Computed values

Task: estimate the SevenNet-0 (machine-learned potential) result for Ga6As3Sb2Bi in C2/m.
Answer: volume 22.6 Å³/atom

Q: What does DFT (r2SCAN) give for Cd5Se4Te in R3m?
A: The volume is 30.1 Å³/atom.

Task: estimate the MACE-MPA-0 (machine-learned potential) result for TlYbBr₃ in Pm3̄m.
Answer: volume 36.7 Å³/atom

Task: estimate the DFT-PBEsol result for In₂Ge in Fm3̄m.
Answer: volume 25.6 Å³/atom

Q: What does DFT-PBEsol give for Ga₃In₄As₄Sb₃ in R3m?
A: The volume is 28.4 Å³/atom.

Q: What does DFT-PBEsol give for TiSiO₄ in Pmmm (-3% (001) biaxial strain)?
A: The volume is 8.7 Å³/atom.

Q: What does DFT-PBEsol give for Ga₆AlInAs₇Sb in Cm (ε_[001] = -1.5%, uniaxial)?
A: The volume is 24.0 Å³/atom.

Task: estimate the BEEF-vdW result for NaRhS₂ in R3m.
Answer: volume 18.4 Å³/atom

Task: estimate the MACE-MPA-0 (machine-learned potential) result for SrTiNiAs₂ in I4̄m2.
Answer: volume 20.6 Å³/atom

Task: estimate the DFT-PBEsol result for Be₂Zn₃S₃Te₂ in R3m.
Answer: volume 20.5 Å³/atom

Task: estimate the PET-OMat-S (machine-learned potential) result for Co₃CuO in Pm3̄m.
Answer: volume 12.2 Å³/atom

Task: estimate the PET-OMAD-S (machine-learned potential) result for AgIn in Pm3̄m.
Answer: volume 20.1 Å³/atom

Q: What does rVV10 give for C₂₂H₈S₆ in P1̄ (under 0.5 GPa pressure) (remark: doubtful: the cell isn't fully relaxed)?
A: The volume is 11.6 Å³/atom.
When C22H8S6 (P-1) at ambient pressure is measured, the volume is 12.17 Å³/atom (298 K, diffraction).

Q: What does DFT (r2SCAN) give for CsUAuSe3 in Cmcm?
A: The volume is 30.6 Å³/atom.

Task: estimate the DFT-PBEsol result for PdCu₄ in P4₂/m (-2.4% (001) biaxial strain).
Answer: volume 11.9 Å³/atom
Measurements on unstrained PdCu4 (P42/m) find a volume of 12.44 Å³/atom (diffraction).

Q: What does HSE06+D3 give for CF₄ phase II (+1.5% (001) biaxial strain)?
A: The volume is 13.7 Å³/atom.
Experiment gives unstrained CF4 (C2/c) a volume of 13.28 Å³/atom (diffraction).